The (100) surface of costibite CoSbS (space group Pmn21) (9.1 Å film) was studied in DFT-PBE, where its work function equals 4.8 eV. Within DFT-PBE, a (110) film of Li (about 11 Å thick, with Cd for the outermost Li) is found to have a work function of 3.8 eV. The (100) surface of ordered ReSi0.5Ge0.5 (space group P21, monoclinic) (9.6 Å film) was studied in DFT-PBE, where its work function equals 4.5 eV. The (100) surface of Ga-Al compound GaAl6 (space group C2/m, monoclinic) (14.1 Å film) was studied in DFT (LDA), where its work function equals 4.2 eV. Within DFT (r2SCAN), a nanosheet of tantalum molybdenum selenide TaMoSe4 is found to have a work function of 5.6 eV. Within DFT-PBEsol, the (010) surface of HfZrSi2 (space group Pmc21) (10.6 Å film) is found to have a work function of 3.9 eV. The (111) surface of Cu (space group Fm-3m) (8.3 Å film) was studied in DFT-PBEsol, where its work function equals 4.9 eV. As measured, it has a work function of 4.94 eV (fcc, single crystal, (111) face, photoemission). The (100) surface of hafnium titanium nitride HfTiN (space group Cmmm, orthorhombic) (7.0 Å film) was studied in DFT-PBE, where its work function equals 2.9 eV. The (010) surface of platinum palladium nickel silicide PtPd2Ni3Si3 (space group Amm2, orthorhombic) (15.9 Å film) was studied in DFT (r2SCAN), where its work function equals 4.7 eV. Within DFT-PBEsol, the (001) surface of NiCoGeSi (space group P21, monoclinic) (9.0 Å film) is found to have a work function of 4.7 eV. Within TPSS, the (100) surface of ScVGe2 (space group Pmn21) (3.7 Å film) is found to have a work function of 4.1 eV. The (001) surface of MnP-type platinum silicide (11.8 Å film) was studied in rev-vdW-DF2, where its work function equals 4.8 eV. As measured, PtSi (Pnma) has a work function of 4.97 eV. The (0001) surface of cobalt silicide Co3Si (space group P63/mmc, hexagonal) (3.9 Å film) was studied in DFT-PBEsol, where its work function equals 4.9 eV. Within optB86b-vdW, a (100) film of Ta4NbC5 (about 9 Å thick ({211} on the underlying cubic axes), with W for the outermost Ta) is found to have a work function of 5.0 eV. The (001) surface of tungsten chromium silicide WCr2Si6 (space group C222, orthorhombic) (12.8 Å film) was studied in DFT (LDA) (remark: doubtful), where its work function equals 4.5 eV. Within DFT (r2SCAN), the (100) surface of TiSiGe (space group C2/m, monoclinic) (13.7 Å film) is found to have a work function of 4.2 eV. Within DFT-PBEsol, the (110) surface of iridium nickel silicide IrNiSi2 (space group Pmm2, orthorhombic) (4.5 Å film) is found to have a work function of 5.1 eV. Within DFT-PBE, the (110) surface of B2 RhMg (6.6 Å film) is found to have a work function of 4.4 eV. Within DFT (r2SCAN), the (0001) surface of Fe-Sn compound Fe3Sn (space group P63/mmc, hexagonal) (4.3 Å film) is found to have a work function of 4.6 eV. Within DFT-PBEsol, the (010) surface of tantalum vanadium carbide Ta2VC3 (space group Immm, orthorhombic) (8.7 Å film) is found to have a work function of 3.8 eV. The (010) surface of tantalum niobium carbide Ta2NbC3 (space group Immm, orthorhombic) (6.7 Å film) was studied in DFT-PBEsol, where its work function equals 3.6 eV. Within DFT-PBE, the (100) surface of calcium manganese sulfide CaMn5S6 (space group C2/m, monoclinic) (16.6 Å film) (remark: not the ground state) is found to have a work function of 4.5 eV. Within DFT (r2SCAN), the (001) surface of Ti-Al compound TiAl2 (space group Cmcm, orthorhombic) (3.8 Å film) is found to have a work function of 4.2 eV. The (10-10) surface of HfZr2CN2 (space group P-3m1) (5.6 Å film) was studied in DFT-PBEsol, where its work function equals 3.6 eV. The (10-10) surface of Pd-Ni-Bi compound PdNiBi2 (space group P-3m1, trigonal) (3.7 Å film) was studied in DFT-PBE, where its work function equals 4.6 eV. A sheet of CrSeTe (space group P3m1) (3 layers) was studied in rev-vdW-DF2 (remark: doubtful), where its work function equals 5.2 eV. Within optB88-vdW, a nanosheet of niobium diselenide (NbSe2) (space group R-3m, rhombohedral) (1 layer) is found to have a work function of 5.2 eV. In the lab, NbSe2 (P63/mmc) shows a work function of 5.9 eV. Within DFT-PBE, the (11-20) surface of RhCo4Ni2 (space group R3m) (6.4 Å film) is found to have a work function of 4.5 eV. A nanosheet of 1T-chromium ditelluride (1 layer) was studied in DFT (LDA), where its work function equals 5.2 eV. A (10-10) thin film of platinum telluride PtTe (about 7 Å thick, with Se for the outermost Te) was studied in SCAN, where its work function equals 5.3 eV. Within DFT-PBE, the (110) surface of Fe-Co compound Fe4Co (space group I4/m, tetragonal) (4.5 Å film) is found to have a work function of 4.1 eV. Within DFT-PBEsol, Cl replacing S (next to 1 Mo and 2 W) in a sheet of ordered W0.5Mo0.5S2 (1 in 24) (remark: doubtful) is found to have a work function of 4.0 eV.